compound  space group  case  measured  theory  calculated band gap [eV]
TaWSi4  -  (010)-oriented slab, about 8 Å thick ({001} on the underlying tetragonal axes), with As for the outermost Si  -  r2SCAN meta-GGA  0.00
stannic oxide  I4/m  -  SnO2 (P42/mnm): band gap 3.5 eV (approximate)  HSE06@PBE  3.24
monoclinic HfO2  P21/c  (010) surface, 5.2 Å film  bulk HfO2 (monoclinic, P21/c): band gap 5.7 eV  HSE06@PBE  3.46
Al2GaAs3  I-4m2  -  -  DFT (PBEsol)  1.21
Cd2ZnTe3  P3m1  -  -  HSE06@PBE  1.27
Cu4OS  P-43m  -  -  HSE06 hybrid DFT  2.40
2H-tungsten telluride  P6_3/mmc  freestanding sheet, 2 layers  WTe2 (1T', 6-layer polytype): band gap 0.06 eV (quantum spin Hall monolayer on bilayer graphene/6H-SiC, ARPES)  HSE06@PBE  1.41
SnS  Pnma  (010) surface, 6.0 Å film  bulk SnS (alpha-SnS, orthorhombic Pnma): band gap 1.05 eV  HSE06@PBE  1.13
ordered Sn0.5Ge0.5Se0.5Te0.5  R3m  -  -  HSE06 hybrid DFT  0.70
hexagonal yttrium disilicide  -  -  YSi2 (phase not stated): band gap 0 eV (metallic, no gap)  WC  0.00
YTaC2(11-20) slab  R-3m  8.1 Å film  -  DFT (PBE)  0.00
TiRuNiAl  P4mm  -  -  r2SCAN meta-GGA  0.00
cadmium(II) chloride  R-3m  freestanding sheet, 2 layers  bulk CdCl2 (R-3m): band gap 6.4 eV (single crystal, near-normal-incidence reflectance)  PBE+D3(BJ)  3.76
Sc3TaO7  C222_1  -  -  WC  3.35
MgCd2Ag3  P-3m1  -  -  DFT (PBEsol)  0.00
ThCoSi3(100) slab  I4mm  12.4 Å film  -  r2SCAN+rVV10  0.00
ordered TiSi0.5Ge0.5(010) slab  P2_1/m  9.1 Å film  -  DFT-LDA  0.00
InGaAlAs3(11-20) slab  P3m1  6.2 Å film  -  HSE06 hybrid DFT  0.90
zinc silicon nitride(11-20) slab  P3m1  7.6 Å film  -  DFT (PBEsol)  1.12
PbSn(110) slab  Pmma  11.8 Å film  -  DFT (PBEsol)  0.00
ordered MoS1.5Te0.5  Cm  freestanding sheet, 2 layers  -  DFT-LDA  0.48
TiVSi2(100) slab  Immm  3.4 Å film  -  r2SCAN meta-GGA  0.00
sodium niobium oxide  R3m  -  NaNbO3 (Pbcm): band gap 3.48 eV  mBJ  3.21
TlGaSeTe  P6_3mc  -  -  DFT-LDA  0.00
Ca3H2I4(100) slab  I4/mmm  8.9 Å film  -  DFT (PBEsol)  3.23
CuAg3Cl4  P-43m  -  -  GFN1-xTB (tight binding)  1.87
ordered In0.6Al0.4P0.4As0.6  Cm  -  -  r2SCAN meta-GGA  1.35
CaBe2Ge2  P4/nmm  (100) surface, 10.1 Å film  -  PBEsol+D3(BJ)  0.00
In4AlN2Sb3  R3m  -  -  r2SCAN+D3(BJ)-ATM  0.00
Ga3AlSb4  P3m1  -  -  HSE06@PBE  0.73
PtPdTe4(001) slab  P2_1/c  13.3 Å film  -  HSE06 hybrid DFT  0.00
ilmenite CdSnO3  R-3  (11-20) surface, 11.0 Å film  bulk CdSnO3 (ilmenite, R-3): band gap 3.07 eV  revPBE  1.18